Calculated properties

[M08-SO] CdZn₃O₄ in #38, fixed MgZn₃O₄ cell: calculated lowest direct band-gap energy E_dir = 4.557 eV; vs experiment: CdZn3O4 (alloy, P63mc): band gap = 2.46 eV (film, near-band-edge luminescence)
[r2SCAN+rVV10] VFeO₃ in #161: ΔEf = -2.13 eV atom⁻¹
[HSE06] Ni₃Zn in #123: ΔEf = -0.11 eV atom⁻¹
[HSE06+D3(BJ)] PtTe in R-3m: cell volume per atom = 21.3 Å^3/atom; vs experiment: volume = 22.65 Å³/atom (diffraction)
[r2SCAN+SOC] BaSrAg₂SbAs in #12 (remark: doubtful: it includes the strain energy of another functional's geometry): ΔEf = -0.91 eV atom⁻¹
[r²SCAN] GeS2 in I-42d, +1.2% uniaxial strain along [110] (remark: without LO-TO splitting): top zone-centre optical mode = 404 cm-1
[r²SCAN] In2AlP2Sb in Cm: lowest optical phonon frequency at Γ (imaginary shown as negative) = 54.66 cm-1, mean κ_lat (T = 300 K) = 16.41 W m⁻¹ K⁻¹, isotopically pure lattice thermal conductivity κ_pure at 300 K, averaged over x, y and z = 16.52 W m⁻¹ K⁻¹
[PBEsol] Cs4RbAgO2Te in P4/mmm: compression modulus = 20 GPa
[HSE06] Y₂PtAu in #123: lowest optical phonon frequency at Γ (imaginary shown as negative) = 59.61 cm-1
[r2SCAN0] Al₃BP₄ in #115, fixed Ga₃BP₄ cell: calculated E_gap = 2.50 eV
[HSE06] Cs₃KSe₂ in #115: calculated E_gap = 2.54 eV
[LDA] K2TeO4 in I4/mmm (remark: doubtful: it includes the strain energy of another functional's geometry): ΔEf = -1.74 eV atom⁻¹
[r²SCAN] lutetium tantalate in #36: mass per unit volume = 8.941 g/cm³, mean nearest-neighbor separation = 1.989 Å, cell parameter a = 3.808 Å, b-axis lattice constant = 15.32 Å, c-axis length = 5.349 Å, ⟨d⟩ from the Lu site to its 9 NNs = 2.565 Å; vs experiment: LuTaO4 (phase not stated): density = 9.75 g/cm³
[PBEsol+U] YCuS₂ in #166: cell volume per atom = 24.9 Å^3/atom; vs experiment: YCuS2 (Pnma): volume = 21.06 Å³/atom (diffraction)
[r²SCAN] Na₂LiAg₃C₆ in #155: ΔEf = 0.33 eV atom⁻¹
[HSE06] InAl2N3 in P3m1, +0.75% biaxial strain in the (10-10) plane: calculated E_gap = 2.05 eV
[r2SCAN+D3(BJ)] Ca₂Mg₂SiGe₅ in #6: ΔEf = -0.25 eV atom⁻¹
[PET-MAD-S 1.6 (machine-learned potential)] Cd₃HgS₃Te in #8: cell volume per atom = 27.7 Å^3/atom
[HSEsol] Na₄Be₄AsP₃ in #107, 3 GPa: calculated lowest direct band-gap energy E_dir = 2.196 eV
[HSE06] VCrNi₈ in #83: electronic density of states near the Fermi level (within about 0.2 eV) = 0.549 states/eV per atom
[PBEsol+SOC] V₂MoCr in #225: electronic density of states near the Fermi level (within about 0.2 eV) = 0.837 states/eV per atom
[LDA] MgZnSSe in Cc: energy of mixing ΔE_mix (reference states: Mg₂SSe and Zn₂SSe, both in space group I-42d) = 18.08 meV atom⁻¹
[PBEsol] BaSrLa4Zn2O10 in I422 (remark: without LO-TO splitting): top zone-centre optical mode = 628 cm-1
[SevenNet-0 (machine-learned potential)] SrMnIrAs₂ in #22: ΔEf = -0.61 eV atom⁻¹
[PBEsol] Cu₄MnSe₄ in #121: lowest optical phonon frequency at Γ (imaginary shown as negative) = 63.98 cm-1
[LDA] KIrS2 in R-3m: cell volume per atom = 23.1 Å^3/atom
[PET-OMAD-S+D3(BJ) (machine-learned potential)] palmierite-type strontium orthovanadate, -3.6% biaxial strain parallel to (0001), zero out-of-plane strain: E_strain = 22.27 meV atom⁻¹, mean in-plane stress σ∥ (positive = tensile) = -8.083 GPa
[rVV10] Mo₂Pt₂Se₇Te in #156, fixed Zr₂Pt₂Se₇Te cell: lowest optical phonon frequency at Γ (imaginary shown as negative) = 13.16 cm-1
[LAK] cubic perovskite BaMoO3 in Pm-3m, -0.5% uniaxial strain along [001]: cell volume per atom = 13.7 Å^3/atom
[PET-OMAD-S (machine-learned potential)] MgPbSe₂ in #164 (remark: without LO-TO splitting): top zone-centre optical mode = 242 cm-1
[DD-r2SCANH] ScGaN2 in P3m1, -4.5% uniaxial strain along [1-100]: calculated E_gap = 3.60 eV
[M08-SO] Mg₂Zn₃S₅ in #44: calculated E_gap = 5.34 eV